First-principles data

PtCu2 in I4/mmm, (001) surface, 14.7 Å film by GGA-PBEsol => work function 4.51 eV
Pd, (111)-oriented surface, 17.9 Å slab by revPBE => work function 4.98 eV; vs experimental value: work function 5.55 eV ((111) face)
PdPt3 in Pm-3m, (111) surface, 9.1 Å film by DFT-LDA => work function 5.97 eV
CuAl3 in P-3m1, #164, (10-10)-oriented surface, 9.7 Å slab by rSCAN => work function 4.15 eV
HfPtGe2 in Pmn2_1, #31, (100)-oriented surface, 7.6 Å slab by r2SCAN+rVV10+SOC => work function 4.48 eV
ordered W0.25Mo0.75 in R-3m, #166, (0001)-oriented surface, 4.6 Å slab by GGA-PBE (remark: doubtful) => work function 3.90 eV
RuFeCl6 in R3, #146, nanosheet, 2-layer by GGA-PBE => work function 6.25 eV
HfNiSi in F-43m, (110) surface, 10.1 Å film by GGA-PBE => work function 4.00 eV
Ir4ZnAlB4 in C2/m, #12, (110)-oriented surface, 5.7 Å slab by GGA-PBEsol => work function 4.76 eV
eta-AuSn4 in Ccce, #68, (001)-oriented surface, 6.7 Å slab by GGA-PBEsol => work function 3.99 eV
WC-type NbN, (11-20)-oriented surface, 5.9 Å slab by GGA-PBE => work function 4.00 eV; vs experimental value: NbN (phase not stated): work function 3.92 eV
CaAg in Cmcm, (100) surface, 8.2 Å film by GGA-PBE => work function 2.90 eV
Ca2CuO3, (001)-oriented slab, approx. thickness 12 Å, Sr instead of the outermost Ca by GGA-PBE => work function 1.98 eV
rock-salt TiN in Fm-3m, (001) surface, 6.4 Å film by GGA-PBEsol => work function 3.11 eV; vs experimental value: TiN (Fm-3m): work function 3.74 eV (approximate value)
L12 Ni3Fe in Pm-3m, #221, (111)-oriented surface, 8.2 Å slab by GGA-PBE => work function 4.98 eV
HfIrSi2 in Pmn2_1, #31, (100)-oriented surface, 8.1 Å slab by GGA-PBEsol => work function 4.57 eV
NiAl in R-3m, #166, (11-20)-oriented surface, 4.1 Å slab by DFT-LDA => work function 4.38 eV; vs experimental value: NiAl (Pm-3m): work function 4.8 eV (single crystal, (110) face)
WSiC2 in P3m1, (11-20) surface, 9.3 Å film by GGA-PBEsol => work function 4.60 eV
FeCu4Al5 in C2/m, #12, (010)-oriented surface, 8.0 Å slab by GGA-PBEsol => work function 4.66 eV
ordered PtGe0.5Si0.5 in Pmma, #51, (100)-oriented surface, 4.9 Å slab by GGA-PBEsol => work function 5.01 eV
half-Heusler ZrCoSb in F-43m, (110) surface, 6.5 Å film by GGA-PBE => work function 3.96 eV
Ta2WMo2 in C2/m, (100) surface, 13.0 Å film by GGA-PBEsol => work function 4.07 eV
NiCuAl in P3m1, #156, (11-20)-oriented surface, 8.0 Å slab by r²SCAN => work function 4.39 eV
AlCu, (110) film, about 8 Å thick, with Ir for the outermost Al by GGA-PBEsol => work function 5.05 eV
half-Heusler TaFeSb, (110)-oriented surface, 14.7 Å slab by r²SCAN (remark: doubtful) => work function 4.17 eV
NbMoS3Se, sheet by r²SCAN (remark: doubtful) => work function 6.13 eV
GeBiSbTe4 in R3m, #160, nanosheet, 2-layer by rVV10 (remark: doubtful) => work function 4.33 eV
WC-type MoN, (11-20)-oriented surface, 5.7 Å slab by r²SCAN => work function 4.42 eV; vs experimental value: MoN (phase not stated): work function 5.33 eV (capacitor top electrode material)
L10 PdAu, (110)-oriented surface, 12.0 Å slab by GGA-PBE => work function 5.31 eV
MoCrAl in I4mm, #107, (110)-oriented surface, 6.6 Å slab by PW91 (remark: doubtful) => work function 4.64 eV
CrMn3Te4 in P-3m1, #164, (10-10)-oriented surface, 3.6 Å slab by GGA-PBEsol (remark: not the ground state) => work function 4.45 eV
NbMnP in Pnma, (010) surface, 3.6 Å film by DFT-LDA => work function 4.29 eV